Within HSE06+D3, AgCdInS3 (space group C2221) is found to have a calculated band gap Eg of 1.7 eV.
Ca2Nd2FeNb3O14 (space group P2/c) was studied in r2SCAN+U (remark: 4f moments left out), where its largest atom-resolved magnetic moment equals 4.03 Bohr magnetons, its volume magnetization μ0M equals 0.00 T and its energy of the lowest non-ferromagnetic order relative to the ferromagnetic state equals -8 meV per magnetic atom.
Within r2SCAN, ZnInGaO4(110) (space group Imma) is found to have an adsorption energy of H2O at a cation site of -1.24 eV, an adsorption energy of NH3 at a cation site of -1.25 eV and an E_ads(H2O) − E_ads(NH3) on a metal or metalloid ion of 0.01 eV.
Within the study of a defect (r2SCAN, along one configuration coordinate), the Ge(P) defect in ordered In0.5Al0.5P (space group P-4m2) is found to have a full width at half-maximum (FWHM) of the defect-related PL band at 300 K of 0.28 eV and a Huang-Rhys factor of the defect of 8.5.
Within r2SCAN+rVV10, zinc-blende CdS is found to have a cell volume per atom of 25 Å3/atom. As measured, it has a volume of 24.81 Å³/atom (diffraction).
LaMnNi4 (space group P-6m2) was studied in r2SCAN, where its bulk modulus K equals 127 GPa.
The (110) surface of MgAg2In (space group Fm-3m) was studied in the study of adsorption in BEEF-vdW (on RPBE's structures), where its Bayesian error estimate for the COOH adsorption energy (BEEF-vdW) equals 0.25 eV, its BEEF-vdW error estimate for the adsorption energy of COOH relative to that of HCOO equals 0.22 eV and its Bayesian error estimate for the HCOO adsorption energy (BEEF-vdW) equals 0.37 eV.
6H-SrMnO3 (space group P63/mmc) was studied in r2SCAN+U, where its largest atom-resolved magnetic moment equals 2.51 Bohr magnetons, its volume magnetization μ0M equals 0.00 T and its energy of the lowest non-ferromagnetic order relative to the ferromagnetic state equals -66 meV per magnetic atom. Experiment gives SrMnO3 (cubic perovskite, Pm-3m) an ordered moment of 2.6 μB (for Mn).